DFT results

| compound | symmetry | system | method | result | measured |
|---|---|---|---|---|---|
| CaMgBi | I4/mmm | - | BEEF-vdW | B_0 35 GPa | - |
| Ti3WPd2 | Cmmm | at a pressure of 3 GPa | HSE12s+SOC | mean atomic volume 15.3 A^3/atom | - |
| SrPbZn2O2S2 | P3m1 | - | mBEEF | m_e* 0.33 m_e | - |
| CaF2-type iron disilicide | - | -0.5% isotropic strain within the (111) plane | HSEsol | mean atomic volume 12.3 A^3/atom | unstrained FeSi2 (P4/mmm): volume = 12.47 Å³/atom (diffraction) |